Simulation summary

According to r2SCAN, ZrTaCo intermetallic (#70) has a Zr-site Vzz of -12.4 ×10²¹ V/m², an EFG asymmetry parameter η at the Zr site of 0.73, a size of the Zr NMR quadrupolar coupling CQ of 52.8 MHz, a highest ν_NQR(Zr) of 14.6 MHz, a Ta-site Vzz of 10.1 ×10²¹ V/m² and an EFG asymmetry parameter η at the Ta site of 0.79. At the r2SCAN+U+rVV10 level, Pb2Cu10O4(SeO3)4Cl7 (#8) shows a ΔE_hull of 18 meV/atom, a mass per unit volume of 4.62 g/cm^3 and an E_form (SOC) of -0.901 eV/atom. According to r2SCAN, Cu3Si (copper silicide) (#139) has a bulk-to-shear modulus ratio of 2.51, a longitudinal wave speed cL of 5.63 km s⁻¹, a transverse acoustic velocity of 2.88 km s⁻¹, a mean sound speed of 3.22 km s⁻¹, a Debye temperature of 424 K and an amorphous limit of the lattice thermal conductivity of 1.2 W/(m K). At the r2SCAN level, Nd3Pt7Sb4 (neodymium platinum antimonide) (#12) shows a ħω_p (intraband, unscreened) of 3.17 eV, a smallest principal value of unscreened ħω_p of 2.32 eV, a lowest-energy plasmon of 13.52 eV, a solar-weighted absorptance of an optically thick sample of 47 %, a daylight transmittance of a 10 nm film of 24 % and a bandwidth of hyperbolic dispersion of 0.00 eV. According to r2SCAN+rVV10, CdSb2O4 (#12) has an effective hole mass for density of states calculations of 1.8 m_0, a hole effective density of states (Nv) at 300 K of 6.2e+19 cm⁻³ and a ΔE(VB1–VB2) of 0.10 eV. At the r2SCAN level, Ta5Nb intermetallic (#65) shows a resistivity × MFP, worst axis of 5.85 ×10⁻¹⁶ Ω m². According to r2SCAN, Ca2PtGeSi2 (Fmmm) (remark: metallic, and in good metals electrons carry most of the heat) has a bulk-to-shear modulus ratio of 1.61, a longitudinal wave speed cL of 5.16 km s⁻¹, a transverse acoustic velocity of 3.01 km s⁻¹, a mean sound speed of 3.34 km s⁻¹, a Debye temperature of 359 K and an amorphous limit of the lattice thermal conductivity of 0.81 W/(m K). At the r2SCAN+rVV10 level, grumiplucite (Bi2HgS4) shows a mh* along a of 0.41 m_0, a hole effective mass along the b axis of 0.43 m_0 and an out-of-plane hole effective mass (⊥ ab) of 3.7 m_0. According to r2SCAN, SrPt2Al3 intermetallic (#12) has a compression modulus of 105 GPa. According to r2SCAN shifted to the HSE06 gap, Na2SbO(OH)5 (#2) has a direct absorption onset at α = 1 μm⁻¹ of 5.44 eV, a calculated blueshift of the absorption onset from the bandgap of 0.18 eV, a direct absorption onset at α = 10 μm⁻¹ of 6.42 eV, a direct optical absorption coefficient α at λ = 589 nm of 0.00 per μm and a theoretical maximum power conversion efficiency of a 0.5 μm thick solar cell from direct absorption of 0.0 %. At the r2SCAN+rVV10 level, K3Ca2PaSe6 (C2/m) shows a VBM-referenced center of mass of the occupied Se 4p partial DOS of -1.01 eV. At the r2SCAN level, InNbF6 (indium niobium fluoride) (#225) shows an average QTAIM atomic volume of In of 31.5 Å^3, an average QTAIM atomic volume of Nb of 8.5 Å^3 and an average QTAIM atomic volume of F of 17.3 Å^3. At the r2SCAN level, Co2Si (cobalt silicide) (#57) shows an average QTAIM atomic volume of Co of 10.9 Å^3 and an average QTAIM atomic volume of Si of 10.9 Å^3. At the r2SCAN level, LaAg6F12 (lanthanum silver fluoride) (#148) shows a mean Ag spin moment together with the spin it induces in its surroundings of 0.50 Bohr magnetons. At the r2SCAN+rVV10 level, C24H26Cl2CoN4O16 (P-1) shows an atomic volume of 9.5 Å3/atom. According to r2SCAN, SrMgAgIn2 (Imm2) has a nearest-neighbour bond length d(Ag–In) of 2.75 Å, a nearest-neighbour bond length d(Mg–Ag) of 2.82 Å and a nearest-neighbour bond length d(Sr–Ag) of 3.52 Å. According to r2SCAN+U, BaCaFe4O7 (Cc) has an average Bader charge of Ba of 1.60 e, an average Bader charge of Ca of 1.61 e, an average Bader charge of Fe of 1.55 e and an average Bader charge of O of -1.34 e. According to r2SCAN, Sr2CaPd6Pt3 intermetallic (#166) has a density of states at the Fermi level of 0.82 per eV per atom. According to r2SCAN, NaLi3Zn4F12 (Im-3) has an average QTAIM atomic volume of Na of 8.8 Å^3, an average QTAIM atomic volume of Li of 3.4 Å^3, an average QTAIM atomic volume of Zn of 8.3 Å^3 and an average QTAIM atomic volume of F of 13.6 Å^3. At the r2SCAN+rVV10 level, Ge5As2Te8 (C2/m) shows an intraband plasma frequency of 2.83 eV, an rms Fermi velocity ⟨v_F²⟩^(1/2) of 5.27 ×10⁵ m/s, a ρ0 × λ of 37.5 ×10⁻¹⁶ Ω m², a plasma frequency along the direction where it is lowest of 2.19 eV, a maximum plasma frequency of 3.71 eV and a ρλ product along the best axis of 25.4 ×10⁻¹⁶ Ω m². At the r2SCAN+rVV10 level, Sc4SbTe3 (#65) shows an imaginary part of the dielectric constant due to interband transitions at 3 eV of 7.1 and an imaginary part of the dielectric constant due to interband transitions at 5 eV of 8.2. At the r2SCAN level, CaCu4Ga6 (P-6m2) shows a real part of the relative permittivity at 633 nm of -19 and an Im(ε) at 633 nm of 25. According to r2SCAN, BaEuCu2Te2F2 (P4mm) has a F-site Vzz of 1.37 ×10²¹ V/m² and an EFG asymmetry parameter η at the F site of 0.97. At the r2SCAN level, Ho7Co6Sn23 (P-3m1) shows an atomic volume of 22.0 Å3/atom. When it is measured, the volume is 21.85 Å³/atom (diffraction). At the r2SCAN level, LaMg3Ir2 intermetallic (#12) shows a bandwidth of hyperbolic dispersion of 0.00 eV and an interband ε2 averaged over 800–2500 nm of 41. At the r2SCAN level, Hf2Ni4GaAl intermetallic (#164) shows a R(450 nm) of 44 %, a R(550 nm) of 42 %, a R(633 nm) of 39 % and a R(650 nm) of 41 %. According to r2SCAN, TiFeRh6 intermetallic (#123) has a logarithmic derivative of the magnetic moment with respect to volume of 0.68 and a bulk modulus of elasticity of 248 GPa. At the r2SCAN level, CaYAuSi3 (calcium yttrium gold silicide) (#69) shows a compression modulus of 92 GPa. According to r2SCAN+rVV10, Hg(ClO3)(OH) (Pbcm) has a H-site Vzz of 3.13 ×10²¹ V/m², an EFG asymmetry parameter η at the H site of 0.11, a size of the H NMR quadrupolar coupling CQ of 0.216 MHz, a highest ν_NQR(H) of 0.168 MHz, a Cl-site Vzz of -28.8 ×10²¹ V/m² and an EFG asymmetry parameter η at the Cl site of 0.02. According to r2SCAN + spin-orbit coupling, Rb2Na2CeO4 (rubidium sodium cerium oxide) (#12) has a hole-band spin splitting of 0.00 meV, a valence-band spin-splitting coefficient α of 0.00 eV Å, a spin-orbit-induced spin splitting in the conduction band of 0.00 meV and a spin-splitting coefficient α for conduction electrons of 0.00 eV Å. According to r2SCAN+rVV10, C20H16Br2 (#2) has a conduction-band effective mass of 1.70 m_0. According to r2SCAN, Ba2PtO3 (barium platinum oxide) (#71) has a G of 49.5 GPa, a modulus of elasticity in tension of 128 GPa, a Poisson's ratio of 0.29, a mass per unit volume of 8.12 g/cm^3, a bulk modulus of elasticity of 98.0 GPa and a universal anisotropy factor AU of 0.87.